When W$_{2}$RuN$_{3}$ (R32) is calculated with PBEsol+DMFT, the maximum PM-phase persistent d-shell moment is 0.148 Bohr magnetons, the maximum short-time (τ = 0) d-shell moment is 1.590 Bohr magnetons and the m*/m$_{band}$ is 1.085. We ran r2SCAN+SOC on Zn$_{4}$BeSe$_{3}$Te$_{2}$ (Imm2) (-1.5% uniaxial strain along [010]) and found that its strain energy per atom is 1.436 meV/atom and its σ$_{uniaxial}$ (tensile > 0) is -1.297 GPa. When Mg3Zn2O5 (C2/m) (+1.5% biaxial strain in the (010) plane) is calculated with r2SCAN meta-GGA, the strain energy per atom is 4.872 meV/atom and the average in-plane stress (σ$_{xx}$ + σ$_{yy}$)/2 (tensile > 0) is 5.396 GPa. When BiRb$_{2}$SbO$_{4}$ (C2) is calculated with optPBE-vdW, the volume is 21.6 Å³/atom. We ran DFT (PBEsol) on SO$_{2}$ (sulfur dioxide) (Ama2) and found that its calculated VBM–CBM gap is 4.24 eV. We ran r2SCAN meta-GGA on Li$_{2}$SrTe$_{2}$ (I4/mmm) (remark: doubtful) and found that its electron band mass is 0.36 mₑ. When ordered Hg$_{0.75}$Zn$_{0.25}$Se (R3m) is calculated with DFT-LDA (remark: without LO-TO splitting), the highest phonon wavenumber at q = 0 (without LO–TO splitting) is 223 cm-1. We ran DFT (PBEsol) on Al$_{3}$CoMn$_{2}$ (P4/mmm) (remark: without LO-TO splitting) and found that its highest phonon wavenumber at q = 0 (without LO–TO splitting) is 377 cm-1. When Na4Be4AsP3 (Imm2) is calculated with PET-MAD-S 1.6 (machine-learned potential), the formation energy from the elements is -0.57 eV/atom. We ran HSE06 hybrid DFT on Ga2MoWO8F2 (P-4m2) (+0.8% uniaxial strain along [100]) and found that its calculated VBM–CBM gap is 4.82 eV. When hcp indium is calculated with HSE06 hybrid DFT, the lowest optical phonon frequency at Γ (imaginary shown as negative) is 32.53 cm-1. We ran r2SCAN meta-GGA on CuNiZrSi$_{2}$ (I$\bar{4}$m2) and found that its density of states N(E) averaged over approximately E$_{F}$ ± 0.2 eV is 0.261 states/eV per atom, its direction-averaged ω$_{p}$ is 4.131 eV, its unscreened plasma energy in the basal plane is 4.198 eV, its free-carrier plasma energy in the c direction is 3.992 eV, its direction-averaged resistivity scaling figure of merit (ρ$_{0λ}$) is 17.90 10⁻¹⁶ Ω m² and its ρλ figure of merit for basal-plane transport is 17.93 10⁻¹⁶ Ω m². We ran HSE06 hybrid DFT on ZrFe5O3 (P31m) and found that its net magnetization is 1.78 μB per atom. When Ga$_{2}$Rh$_{2}$Ge (P$\bar{3}$m1) is calculated with HSE06 hybrid DFT, the formation energy from the elements is -0.66 eV/atom. When vacancy-ordered double perovskite rubidium hexachloroplatinate is calculated with rev-vdW-DF2, the volume is 26.5 Å³/atom. Experimentally, it has a volume of 26.81 Å³/atom (diffraction). We ran HSE06 hybrid DFT on Ta$_{3}$AsP$_{2}$ (P$\bar{6}$m2) and found that its density of states N(E) averaged over approximately E$_{F}$ ± 0.2 eV is 0.118 states/eV per atom, its G$_{Hill}$ is 134.9 GPa, its aggregate Young's modulus Y (VRH) is 333.5 GPa, its single-crystal elastic constant C11 is 307.2 GPa, its single-crystal elastic constant C12 is 123.4 GPa and its single-crystal elastic constant C13 is 156.8 GPa. We ran r2SCAN meta-GGA on NiIrMnV (Pmmm) (-1% uniaxial strain along [100]) (remark: doubtful) and found that its net magnetization is 0.61 μB per atom. When Si3Ge2Sn (I-4m2) (-2.4% uniaxial strain along [001]) is calculated with GFN1-xTB (tight binding) (remark: without LO-TO splitting), the highest phonon wavenumber at q = 0 (without LO–TO splitting) is 424 cm-1. We ran LAK on α′-InAg$_{3}$ (Pm$\bar{3}$m) (+1% uniaxial strain along [111]) and found that its density of states N(E) averaged over approximately E$_{F}$ ± 0.2 eV is 0.315 states/eV per atom and its mean Fermi speed is 12.22 10⁵ m/s. We ran r2SCAN meta-GGA on Al$_{3}$InP$_{3}$As (Pmm2) (+0.75% biaxial strain in the (001) plane) and found that its first-shell In bond distance (max.) is 2.538 Å and its lattice strain perpendicular to the (001) planes is -0.764 %. When VLiBeO$_{4}$ (I$\bar{4}$) is calculated with SevenNet-0 (machine-learned potential), the volume is 11.7 Å³/atom. When FrAuSe (Cmcm) is calculated with HSE06 hybrid DFT, the calculated VBM–CBM gap is 2.43 eV. We ran HSE12s+SOC on InAg2Bi (Pm) (at 8 GPa) and found that its volume is 21.1 Å³/atom. When PdCu4Sn (F-43m) is calculated with r2SCAN meta-GGA, the bulk elastic modulus is 140 GPa. When ScInAl2N4 (Cm) is calculated with PBEsol on HSE06 bands with spin–orbit coupling, the μ$_{n}$ (directional avg., T = 300 K) is 74.54 cm²/(V s). We ran r2SCAN-L on δ′-niobium nitride (P6$_{3}$/mmc) and found that its density of states N(E) averaged over approximately E$_{F}$ ± 0.2 eV is 0.193 states/eV per atom and its mean Fermi speed is 4.228 10⁵ m/s. When AgPtCa$_{6}$ (Amm2) is calculated with HSE06 hybrid DFT (remark: without LO-TO splitting), the highest phonon wavenumber at q = 0 (without LO–TO splitting) is 187 cm-1. When MnIr5 (Cmmm) is calculated with DFT (PBEsol), the net magnetization is 0.29 μB per atom. We ran DFT (PBEsol) on Al$_{2}$PtBa (R$\bar{3}$m) and found that its volume is 24.2 Å³/atom. When Zn$_{4}$SeS$_{2}$Te (Pmm2) is calculated with rVV10, the volume is 22.9 Å³/atom. We ran HSE06 hybrid DFT on BiGaO$_{4}$ (Cmmm) (remark: without LO-TO splitting) and found that its highest phonon wavenumber at q = 0 (without LO–TO splitting) is 733 cm-1. We ran DFT-LDA on AgRhMg$_{4}$ (P4/mmm) and found that its formation energy from the elements is -0.29 eV/atom.